Calculated properties

KBH4 (space group P42/nmc); MACE-MPA-0 (a learned potential that was trained on PBE), at its own relaxed structure and not DFT's; volume per atom 12.3 Å³/atom; vs experiment: volume 12.01 Å³/atom (diffraction)
cubic AlAs; RPBE; stiffness matrix element C33 100 GPa; stiffness matrix element C44 50.4 GPa; stiffness matrix element C66 50.4 GPa; vs experiment: C44 57.2 GPa (zinc blende, 300 K)